{"compound": "MAX-phase Nb2GaC", "method": "r²SCAN", "density of states within about 0.2 eV of the Fermi level [states/eV per atom]": 0.417, "shear modulus (Hill average) [GPa]": 114.0, "Young's modulus (Hill average) [GPa]": 284.8, "elastic constant C11 [GPa]": 324.1, "elastic constant C12 [GPa]": 94.79, "elastic constant C13 [GPa]": 143.3}
{"compound": "Cu2 Pb2 Th1", "space_group": "#129", "system": "fixed ThCu2Sn2 cell", "method": "optB88-vdW", "density of states within about 0.2 eV of the Fermi level [states/eV per atom]": 0.284}
{"compound": "TiNi5", "space_group": "F-43m", "method": "DFT-LDA", "calculated band gap [eV]": 0.00}
{"compound": "GeC", "space_group": "Pm", "method": "GGA-PBE", "volume [Å³/atom]": 12.6}
{"compound": "Ca3WO6", "space_group": "P21/c", "system": "+1.6% biaxial strain in the (001) plane", "method": "GGA-PBE", "longest distance from O to its first shell of neighbours [Å]": 1.964, "strain normal to the (001) plane [%]": -1.105}
{"compound": "MgCd2Zn3O6", "space_group": "Cm", "system": "+2.4% biaxial strain in the (100) plane", "method": "HSE06@PBE", "calculated smallest direct gap [eV]": 2.090}
{"compound": "Mo1 Se8 Ta1 W2", "space_group": "#25", "method": "PBE+D3(BJ)", "formation energy [eV/atom]": -0.64}
{"compound": "tetragonal perovskite PbTiO3", "system": "uniaxially strained by +1.6% along [110]", "method": "GGA-PBEsol", "energy relative to the unstrained cell [meV/atom]": 1.869, "uniaxial stress, positive in tension [GPa]": 2.909}
{"compound": "LaYGa2O6", "space_group": "P4/mmm", "method": "r²SCAN", "bulk modulus [GPa]": 204}
{"compound": "Si4 Ta1 Ti2 V1", "space_group": "#25", "system": "(001)-plane biaxial strain: +0.5%", "method": "SevenNet-0 (machine-learned potential)", "remark": "doubtful: it relaxed to a cell whose proportions differ from the given one's by over 8%", "energy relative to the unstrained cell [meV/atom]": 0.463, "mean in-plane stress, positive in tension [GPa]": 0.878}
{"compound": "Hf1 O2", "space_group": "#29", "method": "GGA-PBE", "volume [Å³/atom]": 11.3, "measured": "Hf1 O2 (P21/c): volume = 11.53 Å³/atom (diffraction)"}
{"compound": "Br2 In1 K1", "space_group": "#164", "method": "PET-OMAD-S (machine-learned potential)", "formation energy [eV/atom]": -1.23}
{"compound": "rutile TiO2", "space_group": "P42/mnm", "method": "SevenNet-l3i5 (machine-learned potential)", "remark": "without LO-TO splitting", "highest zone-center phonon [cm-1]": 757, "measured": "highest zone-centre phonon = 826 cm⁻¹ (rutile, Raman-active B2g mode)"}
{"compound": "Cu3 Mn1", "space_group": "#47", "system": "(001)-plane biaxial strain: +1.5%", "method": "PET-OMat-S (machine-learned potential)", "remark": "doubtful: it relaxed to a cell whose proportions differ from the given one's by over 8%", "energy relative to the unstrained cell [meV/atom]": 2.746, "mean in-plane stress, positive in tension [GPa]": 2.381}
{"compound": "clausthalite (PbSe)", "method": "GGA-PBEsol", "density [g/cm³]": 8.399, "mean distance to the nearest neighbour [Å]": 3.047, "lattice constant a [Å]": 6.094, "mean distance from the Pb site to its 6 nearest neighbours [Å]": 3.047, "measured": "density = 8.15 g/cm³ (300 K), a = 6.124 Å (298 K)"}
{"compound": "ordered Mg0.5Zn0.5O", "space_group": "#156", "method": "PW91", "volume [Å³/atom]": 12.3}
{"compound": "AlPO4", "space_group": "I-4", "system": "-2.25% biaxial strain in the (001) plane", "method": "r²SCAN", "remark": "doubtful", "hole mass (harmonic mean over directions) [m_e]": 5.835}
{"compound": "ordered Ge0.25Si0.75O2", "space_group": "#5", "system": "uniaxially strained by -2% along [001]", "method": "GGA-PBEsol", "lattice constant a [Å]": 7.109, "lattice constant b [Å]": 7.102, "lattice constant c [Å]": 6.870, "density [g/cm³]": 2.728, "mean distance to the nearest neighbour [Å]": 1.634, "shortest distance from O to its first shell of neighbours [Å]": 1.620}
{"compound": "Al1 Ga1 O4 Zn1", "space_group": "#160", "system": "+3% [11-20] uniaxial strain, lateral dimensions fixed", "method": "GGA-PBE", "mean distance to the nearest neighbour [Å]": 1.960, "shortest distance from Al to its first shell of neighbours [Å]": 2.017, "longest distance from Al to its first shell of neighbours [Å]": 2.096}
{"compound": "Co7 Mo3 Ti3", "space_group": "#160", "method": "DFT-LDA", "density [g/cm³]": 8.981, "mean distance to the nearest neighbour [Å]": 2.414, "lattice constant a [Å]": 4.671, "lattice constant c [Å]": 24.77, "mean distance from the Ti site to its first shell of neighbours [Å]": 2.744}
{"compound": "Cu2In2SSe3", "space_group": "C2", "method": "DFT-LDA", "volume [Å³/atom]": 22.6}
{"compound": "β-SnSe", "method": "GGA-PBE", "remark": "doubtful: it includes the strain energy of another functional's geometry", "formation energy [eV/atom]": -0.42, "measured": "formation enthalpy = -0.49 eV/atom (β, 298 K)"}
{"compound": "Hf1 Nb2 O8 Zr1", "space_group": "#10", "method": "GGA-PBE", "remark": "doubtful", "density of states within about 0.4 eV of the Fermi level [states/eV per atom]": 0.638}
{"compound": "GaSb", "space_group": "P63/mmc", "method": "PET-OMAD-S (machine-learned potential)", "shear modulus (Hill average) [GPa]": 7.69, "Young's modulus (Hill average) [GPa]": 22.17, "energy relative to the wurtzite structure [meV/atom]": 186.1, "measured": "GaSb (F-43m): shear modulus = 34 GPa (polycrystal, 298 K); GaSb (sphalerite, F-43m): Young's modulus = 76 GPa"}